{"formula": "seleninyl difluoride", "sg": "#29", "case": "at a pressure of 2 GPa", "xc": "rVV10", "cell volume per atom [Å^3/atom]": 14.4, "lab value": "SeOF2 (Pca21) at ambient pressure: volume 16.44 Å³/atom (diffraction)"}